First-principles data

[DFT (PBE)] Zr3Si3N8 in R3: unit-cell parameter a = 9.297 Å, c = 6.747 Å
[HSE06@PBE] brucite MgH2O2 in P-3m1, sheet, 5 layers: calculated lowest direct bandgap = 5.045 eV
[DFT (PBEsol)] chalcopyrite AgInS2, neutral antisite In on the Ag sublattice, 32-atom cell, from the pure elements: energy of formation = 0.9 eV
[DFT (PBEsol)] rock-salt GeC in Fm-3m, (001) surface, 6.5 Å film (remark: doubtful): DOS within ~0.2 eV of EF = 0.448 states/eV per atom
[r2SCAN meta-GGA] K5SrCaP3 in I-4m2: bulk modulus K = 24 GPa
[vdW-DF-C09] ZrTiSi4 in P2/c, (001) surface, 8.5 Å film: DOS within ~0.2 eV of EF = 0.560 states/eV per atom
[rev-vdW-DF2] Pt3SSe5 in Cm, Sb on the Se site (site 5 of 5), 1 in 15: DOS within ~0.4 eV of EF = 0.280 states/eV per atom
[DFT (PBEsol)] PtSeTe in Cm: unit-cell parameter a = 12.05 Å, unit-cell parameter b = 3.909 Å, c = 8.478 Å
[DFT (PBEsol)] Cu7AuAg4Sn4 in P-43m (remark: doubtful: the cell and its end members may not have kept one structure): ΔH_mix relative to Cu2AgSn (Fm-3m) and Au2AgSn (Fm-3m) = 11.60 meV atom⁻¹
[DFT-LDA] La4Y2O9 in C2/m, (100) facet, 13.5 Å film: VBM depth below vacuum = 4.1 eV
[MEAM (force field)] Pd2Ni5 in C2/m, (100) facet, 12.0 Å film: surface energy γ = 1.9 J m-2
[WC] LaZnSbO, (100) film, about 8 Å thick (on the ordered crystal's own axes), with Bi for the outermost Sb: VBM depth below vacuum = 2.8 eV
[r2SCAN meta-GGA] La2CuAl7 in P4mm: DOS within ~0.4 eV of EF = 0.345 states/eV per atom
[MS2] SiC7 in P-42m, neutral C vacancy (site 2 of 3), under -1% of biaxial strain in the (001) plane, 32-atom cell, C-rich (remark: doubtful: it includes the strain energy of another functional's geometry): energy of formation = 3.3 eV
[PBE+U+D3(BJ)] 3R-LaCuO2, (11-20) facet, 7.6 Å film: VBM depth below vacuum = 3.8 eV
[DFT (PBE)] alpha-GeSe in Pnma, sheet, 3 layers: electron affinity χ = 3.6 eV [lab value: GeSe (Pnma): electron affinity = 4.27 eV (ionisation energy less the band gap)]
[DFT (PBEsol)] In4GaP2As3 in R3m, (11-20) facet, 4.2 Å film: average nearest-neighbor distance = 2.484 Å, slab thickness d between the centres of the outermost atoms = 2.856 Å, shortest interatomic distance = 2.289 Å
[DFT (PBEsol)] rhombohedral K2Sn2O3: cell volume per atom = 21 Å³ per atom [lab value: volume = 21.28 Å³/atom (diffraction)]
[DFT (PBEsol)] NbSSe, Br on the Se site in a sheet, 14.3% Br: vertical height h between the lowest and highest atoms = 3.276 Å, doped-site bond distance d_avg, averaged over the 3 nearest neighbours = 2.674 Å, per-atom area change ΔA/A0 = -0.091 %
[DFT (PBEsol)] Ge4S2SeTe, neutral antisite Ge on the Te sublattice in a sheet, 32-atom cell, from the pure elements: energy of formation = 1.9 eV
[r2SCAN+rVV10] MnNbBr6 in P-31m (remark: doubtful): DOS within ~0.4 eV of EF = 0.165 states/eV per atom, DOS spin polarization near EF = -90.98 %
[DFT (PBE)] Na3VO4 in I-42m, Sn on the vanadium site, 1 in 4: net spin magnetization integrated over the cell = 1 μB, largest local magnetic moment (spin contribution) = 0.164 μB
[HSE06@PBE] Cd3SeTe2 in Imm2, (010) facet, 6.9 Å film: calculated energy gap = 2.2 eV
[DFT (PBE)] ordered Hf0.5Zr0.5Si in P21/m: ΔHf = -0.9 eV/atom
[rev-vdW-DF2] ordered W0.25Mo0.75Se2 in Pmm2: cell volume per atom = 21 Å³ per atom
[DFT (PBE)] InCu3O2 in P2, (100) facet, 9.1 Å film: electron work function = 4.0 eV
[DFT (PBEsol)] Ta3Ge4Si2 in C222, (001) facet, 6.7 Å film: electron work function = 4.3 eV
[DFT-LDA] ordered Ge1.5Si1.5N4 in R-3m, neutral missing Si atom (6-fold site), 28-atom cell, from the pure elements (remark: doubtful: it includes the strain energy of another functional's geometry): energy of formation = 10.1 eV
[PBE+D3(BJ)] zinc-blende GaSb in F-43m, (110) surface, 8.8 Å film: VBM depth below vacuum = 4.5 eV [lab value: ionisation energy = 4.76 eV (single crystal, (110) face, photoelectric threshold)]
[PET-OMat-S (machine-learned potential)] ordered Si0.5Ge0.3Sn0.2 in R3m: bulk modulus K = 61 GPa
[DFT (PBEsol)] AlSi2 in R-3m: unit-cell parameter a = 3.635 Å, c = 13.57 Å, theoretical density = 2.667 g cm⁻³, average nearest-neighbor distance = 2.504 Å, average distance between Al and its 8 nearest neighbours = 2.723 Å
[r2SCAN meta-GGA] InAl2N3 in Cmc21, Sn substituting for Al (site 2 of 2), 1 in 8: calculated largest energy gap near the Fermi level = 1.385 eV, calculated energy of the lowest unoccupied state relative to the highest occupied state = 0.000 eV